DFT results

[HSE] cesium manganese iodide (CsMnI3) in Pm-3m, no. 221: average volume per atom = 40.1 Å³/atom; vs experimental value: CsMnI3 (P63/mmc): volume 40.42 Å³/atom (diffraction)
[PBEsol+SOC] Ag2CuF4 in Cmce, no. 64: total magnetic moment per atom = 0.14 Bohr magnetons per atom
[r²SCAN] Ba2SrSn2O7 in I4/mmm, at 15 GPa: relative volume change = -8.855 %
[MS-B86bl] Lu4ScAl5 in P4/mmm, on the lattice of Lu4ScIn5: electronic DOS in a window of about ±0.2 eV centered on the Fermi energy = 0.709 states/eV per atom
[GGA-PBEsol] Ru4PtNi in P3m1: electronic DOS in a window of about ±0.2 eV centered on the Fermi energy = 0.997 states/eV per atom
[GGA-PBEsol] Mn5B2 in C2/c, no. 15, uniaxial [010] strain of +2%: cell parameter a = 11.17 Å, cell length b = 4.460 Å, c = 5.186 Å, calculated density = 7.681 g/cm3, mean nearest-neighbour distance = 2.035 Å, shortest Mn nearest-neighbour distance = 2.011 Å
[r²SCAN] Ta7W in Cmmm, -2% uniaxial strain along [100]: average volume per atom = 17.7 Å³/atom
[PET-OMat-S (machine-learned potential)] Be8HfTa3 in Fmmm, no. 69: E_form = -0.21 eV atom⁻¹
[r²SCAN] C10H8I2N2Pt in C2/c, no. 15 (remark: doubtful): electron effective mass m* = 2.85 mₑ
[GGA-PBEsol] Ca6STeSe4 in C2/m: average volume per atom = 25.8 Å³/atom
[GGA-PBEsol] HfTiW2C3 in Cm, no. 8: calculated VBM–CBM gap = 0.00 eV
[rev-vdW-DF2] Sn3Zr2SSe9 in P3m1, no. 156, uniaxial [11-20] strain of -1.5% (remark: doubtful: the gap is so narrow that the bands may be crossed or inverted): calculated VBM–CBM gap = 0.08 eV
[GGA-PBEsol] UCo2Si2 in Fmmm, no. 69, (001) biaxial strain, ε = +1%: average volume per atom = 14.0 Å³/atom
[r²SCAN] LaIrPd in Imma, no. 74, (001) biaxial strain, ε = +4.5%: electronic DOS in a window of about ±0.2 eV centered on the Fermi energy = 0.557 states/eV per atom, E(ε) − E(0) = 27.80 meV per atom, direction-averaged in-plane stress σip (positive for tension) = 4.676 GPa
[GGA-PBEsol] Ga2Sc4N3P3 in P3m1, no. 156 (remark: without LO-TO splitting): maximum zone-center phonon frequency (no LO-TO splitting) = 641 cm⁻¹
[r²SCAN] CdZrN2 in I41/amd, no. 141: reciprocal of the direction-averaged inverse hole effective mass = 0.578 mₑ, G_VRH = 89.36 GPa, Hill Young's modulus EH = 230.5 GPa, stiffness matrix element C12 = 169.4 GPa, stiffness matrix element C13 = 133.5 GPa
[GGA-PBEsol] Ba2CoPO6 in Fm-3m, spins alternating (111) planes: calculated density = 6.673 g/cm3, mean nearest-neighbour distance = 1.986 Å
[r²SCAN] Ca6HfS8 in Fm-3m, no. 225, uniaxial [111] strain of -1.5%: reciprocal of the direction-averaged inverse hole effective mass = 0.678 mₑ, E(ε) − E(0) = 1.429 meV per atom, longitudinal stress in uniaxial tension (+) or compression (−) = -1.201 GPa
[PET-OMat-S+D3(BJ) (machine-learned potential)] In4PbGe3Te4 in Pm, no. 6, (001) biaxial strain, ε = +2.25%: E(ε) − E(0) = 7.150 meV per atom, direction-averaged in-plane stress σip (positive for tension) = 1.491 GPa
[LDA] Co3PdNi2 in P2/m, no. 10: electronic DOS in a window of about ±0.2 eV centered on the Fermi energy = 1.231 states/eV per atom, spin polarisation near the Fermi level = -75.05 %, maximum local spin moment = 1.697 Bohr magnetons
[GGA-PBEsol] TaV5C4 in P4/m, no. 83: bulk modulus K = 302 GPa
[MVS] Ag3Cu4 in I4/mmm, -3% biaxial strain in the (001) plane: electronic DOS in a window of about ±0.2 eV centered on the Fermi energy = 0.280 states/eV per atom
[GGA-PBEsol] D022 NbPd3 in I4/mmm, no. 139: electronic DOS in a window of about ±0.2 eV centered on the Fermi energy = 0.468 states/eV per atom, avg. Fermi velocity vF = 4.580 10⁵ m/s
[r2SCAN+rVV10] VReSe4 in Cm, at 2 GPa: electronic DOS in a window of about ±0.2 eV centered on the Fermi energy = 0.314 states/eV per atom